Computed values

Task: estimate the hybrid DFT (HSE06) result for NbZrMo4 in F-43m.
Answer: calculated E_g 0.00 eV

Q: What does rVV10 give for Ba3La3AlGa2Si3 in C2 (on the lattice of Ca3La3AlGa2Si3)?
A: The calculated E_g is 0.00 eV.

Task: estimate the DFT (PBEsol) result for TiCu2Ir in P4mm (on the lattice of TiCu2Al).
Answer: calculated E_g 0.00 eV

Task: estimate the DFT (PBEsol) result for AgGa2SbTe2 in I-4m2.
Answer: calculated E_g 0.00 eV

Q: What does MS2 give for ScZrRuPt in F-43m (+2% biaxial strain in the (001) plane, other dimensions held)?
A: The calculated E_g is 0.00 eV.

In the lab, unstrained Na3InP2 (P21/c) shows a band gap of 1.37 eV (powder, UV-Vis reflectance).
Q: What does DSH give for Na3InP2 in Ibam (-1% biaxial strain in the (001) plane)?
A: The calculated E_g is 1.84 eV.

Task: estimate the rMS-RPBEl result for Ta2V5 in I4/mmm.
Answer: calculated E_g 0.00 eV

Experimentally, unstrained Cs2O (R-3m) has a band gap of 2.0 eV (approximate).
Q: What does PBE0-1/3 give for Cs2O in Fm-3m (on the lattice of Rb2O)?
A: The calculated E_g is 4.44 eV.

Task: estimate the DD-r2SCANH result for LaY3O4Br2I2 in I4mm.
Answer: calculated E_g 5.42 eV

Task: estimate the hybrid DFT (HSE06) result for La2SeSHF in P3m1 (1 + 1 superlattice).
Answer: calculated E_g 2.79 eV

Task: estimate the hybrid DFT (HSE06) result for Cu2SnTe3 in Imm2 (at 3 GPa) (remark: doubtful).
Answer: calculated E_g 0.30 eV

Task: estimate the hybrid DFT (HSE06) result for RbLi2InBr5Cl in P1.
Answer: calculated E_g 4.20 eV

Q: What does DFT-LDA give for Ga5P3Se3 in Pmm2?
A: The calculated E_g is 0.56 eV.

Q: What does DFT (PBEsol) give for Ba2Cu2HfSe3S2 in C2/m (remark: doubtful: the gap is so narrow that the bands may be crossed or inverted)?
A: The calculated E_g is 0.05 eV.

Q: What does DFT-LDA give for Ru2RhAl in P2/m?
A: The calculated E_g is 0.00 eV.

Task: estimate the hybrid DFT (HSE06) result for B4P2AsSb in Pmm2 (at 5 GPa).
Answer: calculated E_g 1.30 eV

Measurements on V3Si (Pm-3n) find a band gap of 0 eV (a metal, no gap).
Q: What does PBEsol+SOC give for A15 trivanadium silicide?
A: The calculated E_g is 0.00 eV.

Task: estimate the DFT (r2SCAN) result for TiNbSnC in P63mc.
Answer: calculated E_g 0.00 eV

Q: What does DFT (r2SCAN) give for MoIr2Si2 in P-3m1?
A: The calculated E_g is 0.00 eV.

Task: estimate the DFT (PBEsol) result for IrAl in P4/mmm.
Answer: calculated E_g 0.00 eV

Q: What does WC give for YSc2AlN4 in R-3m (-1.6% biaxial strain in the (10-10) plane) (remark: doubtful: the gap is so narrow that the bands may be crossed or inverted)?
A: The calculated E_g is 0.04 eV.

Task: estimate the hybrid DFT (HSE06) result for cubic perovskite BaMoO3 in Pm-3m (+1% uniaxial strain along [001], other dimensions held).
Answer: calculated E_g 0.00 eV

In the lab, Ag2S (P21/c) shows a band gap of 0.9 eV (300 K).
Q: What does evGW0@r2SCAN give for disilver sulfide (Ag2S) in Cmcm?
A: The calculated E_g is 1.90 eV.

As measured, unstrained Mg2Si (antifluorite, Fm-3m) has a band gap of 0.78 eV (indirect, extrapolated to 0 K, electrical measurements).
Q: What does hybrid DFT (HSE06) give for dimagnesium silicide (Mg2Si) in Fm-3m (+1.5% shear strain between [001] and [110])?
A: The calculated E_g is 0.52 eV.

Task: estimate the hybrid DFT (HSE06) result for GaGeP in P3m1.
Answer: calculated E_g 1.43 eV

Task: estimate the hybrid DFT (HSE06) result for ZnAt2 in I-42d.
Answer: calculated E_g 2.79 eV

Task: estimate the PBE0 result for Sc2InN3 in P-3m1 (-2.4% biaxial strain in the (0001) plane).
Answer: calculated E_g 2.63 eV

Task: estimate the hybrid DFT (HSE06) result for InAlPSb in R3m.
Answer: calculated E_g 0.35 eV

Q: What does HISS give for Ti2VAg in P42/mmc?
A: The calculated E_g is 0.00 eV.

Task: estimate the TPSSh result for La2SeO5 in Aem2 (at 4 GPa).
Answer: calculated E_g 4.23 eV

Task: estimate the HSE06+D3(BJ) result for HfSn2Se6 in C2/m.
Answer: calculated E_g 0.79 eV

Task: estimate the DSH result for Mg5ZnO6 in P-3m1 (at 5 GPa).
Answer: calculated E_g 7.30 eV